{"formula": "Al2NP", "sg": "R-3m, #166", "case": "substitutional Si on the N site, 1/7 substitution", "xc": "revPBE", "N(E) within ~0.4 eV of E_F [states/eV per atom]": 0.184}
{"formula": "CsGa3", "sg": "I-4m2, #119", "xc": "PBE", "volume per atom [Å³ per atom]": 27.5, "experiment": "volume = 26.96 Å³/atom (diffraction)"}
{"formula": "SiO2", "sg": "Pna21, #33", "case": "(100) face, 10.3 Å thick film", "xc": "PBEsol", "valence band maximum below the vacuum level [eV]": 7.00, "experiment": "SiO2 (amorphous): ionisation energy = 9.4 eV"}
{"formula": "ScCdInO4", "sg": "R3m, #160", "case": "(11-20) face, 6.8 Å thick film", "xc": "r2SCAN", "conduction band minimum below the vacuum level [eV]": 3.77}
{"formula": "SrInAs", "sg": "P3m1, #156", "xc": "PBEsol", "remark": "doubtful", "static dielectric constant": 19.9}
{"formula": "ZrMoTeO8", "sg": "P3m1, #156", "case": "two-dimensional (2D) nanosheet, 1 monolayer", "xc": "HSE06@PBE", "remark": "doubtful", "valence band maximum below the vacuum level [eV]": 10.38}
{"formula": "Ta2VSi6", "sg": "C222, #21", "xc": "PET-MAD-S 1.6 (machine-learned potential)", "remark": "without LO-TO splitting", "highest Γ-point phonon frequency [cm-1]": 424}
{"formula": "Ge5SiAsP5", "case": "neutral P monovacancy (site 2 of 5) in a sheet, 36-atom supercell, elemental reference states", "xc": "PBEsol", "remark": "doubtful: it includes the strain energy of another functional's geometry", "formation energy E_f [eV]": 2.54}